DFT results

Calculations on NaMgBi (P4/nmm) with DFT-PBEsol yield a lowest optical phonon frequency at Γ (imaginary shown as negative) of 54.96 1/cm.
With DFT-PBEsol, we obtain for Pb₂TiSnO₆ (Fm-3m) a mean atomic volume of 12.8 Å³ per atom.
Calculations on muriate of potash (KCl) with DFT (r2SCAN) yield a mean atomic volume of 31.1 Å³ per atom. As measured, it has a volume of 30.94 Å³/atom (diffraction).
Calculations on WAl (P-6m2) with rSCAN yield a mean density of states in a window of roughly ±0.2 eV centred on E_F of 0.561 states/eV per atom and an average Fermi velocity of 6.641 10⁵ m/s.